Calculated properties

Q: What does HISS give for Ga2Al3P4As (space group Imm2)?
A: The computed band gap is 2.5 eV.

Task: estimate the r2SCAN result for HfSc2Te4 (space group Cmmm, orthorhombic) ((001) plane strained biaxially by +1%).
Answer: computed band gap 0.0 eV

Q: What does HISS give for O2Os (space group P42/mnm, tetragonal)?
A: The computed band gap is 0.0 eV.

Q: What does LDA (VWN) give for AlBa4InLa2O2 (space group I4/mmm, tetragonal)?
A: The computed band gap is 0.0 eV.

Task: estimate the revM11 result for GeO4Zr (space group Cmmm, orthorhombic) ((010) plane strained biaxially by -2.25%).
Answer: computed band gap 9.2 eV

Q: What does DSH give for BaCaO8W2 (space group I-4m2, tetragonal) (at the lattice parameters of BaSrW2O8)?
A: The computed band gap is 8.4 eV.

Task: estimate the HSE12 result for Mg2O3V (space group C2/m, monoclinic).
Answer: computed band gap 3.5 eV

Task: estimate the SCAN+rVV10 result for In3GaN3Sb (space group Cm).
Answer: computed band gap 0.0 eV

Task: estimate the HSE06 result for Mg2S3Zn (space group P63/mcm, hexagonal).
Answer: computed band gap 3.3 eV

Q: What does BLYP give for Au2Pt3Rh3Zn4 (space group I4/mmm, tetragonal)?
A: The computed band gap is 0.0 eV.

Q: What does OFR2 give for IrZr2 (space group I4/mcm, tetragonal) (+1.5% shear deformation between [100] and [001])?
A: The computed band gap is 0.0 eV.
Experiment gives unstrained IrZr2 (I4/mcm) a band gap of 0 eV (a metal, no gap).

Task: estimate the HSE06 result for monoclinic O3Y2 (+1.5% axial strain in the [100] direction).
Answer: computed band gap 5.6 eV
Experiment gives unstrained O3Y2 (Ia-3) a band gap of 5.6 eV (approximate value).

Task: estimate the LDA (VWN) result for GeTi2 (space group P-62m, hexagonal).
Answer: computed band gap 0.0 eV

Q: What does LDA give for ZrTaAs2 (space group P-6m2)?
A: The computed band gap is 0.0 eV.

Q: What does HSE06 give for Al3InN3P (space group Pm, monoclinic)?
A: The computed band gap is 0.9 eV.

Task: estimate the PBEsol result for Ti4W (space group R-3m).
Answer: computed band gap 0.0 eV